First-principles data

## bismuth tetratitanate [C2/m], -0.5% [010] uniaxial strain
HSE06 results
volume: 12.1 Å³ per atom
expt.: unstrained Bi2Ti4O11 (C2/m): volume = 12.24 Å³/atom (diffraction)

## Li7Sb [P-6m2]
OFR2 results
volume: 18.4 Å³ per atom

## Er3InO [Pm-3m]
PBEsol results
volume: 21.2 Å³ per atom

## SbAsN2O2 [P1]
HSE06 results
volume: 17.7 Å³ per atom